Computed values

Q: What does DFT-PBEsol give for rock-salt thorium monocarbide (compare: elements)?
A: The volume calculated with the PBEsol functional is 18.55 Å^3/atom and the PBEsol formation energy is -0.263 eV/atom.
When ThC (Fm-3m) is measured, the formation enthalpy is -126.4 kJ/mol (cubic, 298 K).

Q: What does DFT-PBEsol give for TaNBr in Pmmn (compare: mixture)?
A: The volume calculated with the PBEsol functional is 19.73 Å^3/atom and the PBEsol formation energy is -1.082 eV/atom.

Q: What does DFT-PBEsol give for full-Heusler YPd2Sb (compare: elements)?
A: The volume calculated with the PBEsol functional is 18.90 Å^3/atom and the PBEsol formation energy is -0.877 eV/atom.

Task: estimate the DFT-PBEsol result for Ni3CdInS2 in R-3m (compare: mixture).
Answer: volume calculated with the PBEsol functional 15.63 Å^3/atom and PBEsol formation energy -0.436 eV/atom

Q: What does DFT-PBEsol give for NaLiMg2Cl6 in R3 (compare: mixture)?
A: The volume calculated with the PBEsol functional is 20.91 Å^3/atom and the PBEsol formation energy is -1.878 eV/atom.

Task: estimate the DFT-PBEsol result for MgTeO4 in Cmmm (compare: structure).
Answer: volume calculated with the PBEsol functional 11.22 Å^3/atom and PBEsol formation energy -1.646 eV/atom

Q: What does DFT-PBEsol give for NaCo(CO3)2 in R-3 (compare: mixture)?
A: The volume calculated with the PBEsol functional is 9.67 Å^3/atom and the PBEsol formation energy is -1.450 eV/atom.

Task: estimate the DFT-PBEsol result for the calcium copper phosphide CaCu4P2 in R-3m (compare: structure).
Answer: volume calculated with the PBEsol functional 14.35 Å^3/atom and PBEsol formation energy -0.450 eV/atom

Q: What does DFT-PBEsol give for intermetallic Li2PtBi in F-43m (compare: mixture)?
A: The volume calculated with the PBEsol functional is 16.95 Å^3/atom and the PBEsol formation energy is -0.523 eV/atom.

Q: What does DFT-PBEsol give for intermetallic NaMg2Pd2Pt in P4/mmm (compare: mixture)?
A: The volume calculated with the PBEsol functional is 16.31 Å^3/atom and the PBEsol formation energy is -0.505 eV/atom.

Q: What does DFT-PBEsol give for SrIn3 in I4/mcm (compare: mixture)?
A: The volume calculated with the PBEsol functional is 27.10 Å^3/atom and the PBEsol formation energy is -0.344 eV/atom.

Q: What does DFT-PBEsol give for intermetallic Mg2PdIn2 in P4/mmm (compare: mixture)?
A: The volume calculated with the PBEsol functional is 20.18 Å^3/atom and the PBEsol formation energy is -0.345 eV/atom.

Task: estimate the DFT-PBEsol result for intermetallic CoNiBe2 in Fm-3m (compare: elements).
Answer: volume calculated with the PBEsol functional 8.48 Å^3/atom and PBEsol formation energy -0.435 eV/atom

Task: estimate the DFT-PBEsol result for SrZn4Al in Cmmm (compare: mixture).
Answer: volume calculated with the PBEsol functional 18.13 Å^3/atom and PBEsol formation energy -0.228 eV/atom

Q: What does DFT-PBEsol give for KCu2Se2 in I4/mmm (compare: unasked)?
A: The volume calculated with the PBEsol functional is 20.66 Å^3/atom and the PBEsol formation energy is -0.530 eV/atom.
As measured, KCu2Se2 (Fmmm) has a volume of 21.91 Å³/atom (diffraction).

Task: estimate the DFT-PBEsol result for the cobalt aluminum germanide Co2AlGe2 in P-3m1 (compare: mixture).
Answer: volume calculated with the PBEsol functional 13.21 Å^3/atom and PBEsol formation energy -0.360 eV/atom